1. AlAs, 0.5 GPa: WC computed lowest direct band-gap energy E_dir 1.906 eV [lab value: AlAs (zincblende, F-43m) at ambient pressure: smallest direct gap 3.03 eV (300 K, excitonic gap, high impurity content, photoluminescence)]
2. RhAl3 in Pm-3m: PBEsol unit-cell parameter a 3.842 Å, mass per unit volume 5.381 g/cm³, mean nearest-neighbour (NN) spacing 2.717 Å
3. Zr2Ni in I4/mcm, 6 GPa: r2SCAN computed bandgap 0.00 eV [lab value: Zr2Ni (I4/mcm) at ambient pressure: band gap 0 eV (a metal, no gap)]
4. cubic K2SiF6 in Fm-3m: PBE V/N 15.7 A^3/atom [lab value: volume 14.95 Å³/atom (298 K, diffraction)]
5. B1 CaSe, biaxial ε∥ = +2%, (001) plane: PET-OMat-S (machine-learned potential) strain-induced change in total energy 7.096 meV/atom, mean in-plane stress (negative in compression) 2.053 GPa
6. CsCl-type HfRu: PBEsol (remark: doubtful) average vF 6.587 10⁵ m/s
7. β-Mg2Si, -2.25% (001) biaxial strain, out-of-plane dimension fixed: PBEsol+D3(BJ) lowest Γ-point phonon frequency excluding acoustic modes (imaginary reported as negative) 286.4 cm-1
8. ZrVC2 in P4/mmm: SevenNet-l3i5 (machine-learned potential) G_VRH 154.7 GPa, aggregate Young's modulus Y (VRH) 380.3 GPa, elastic modulus C11 451.0 GPa, elastic modulus C12 165.5 GPa, elastic modulus C13 96.51 GPa, elastic modulus C33 488.5 GPa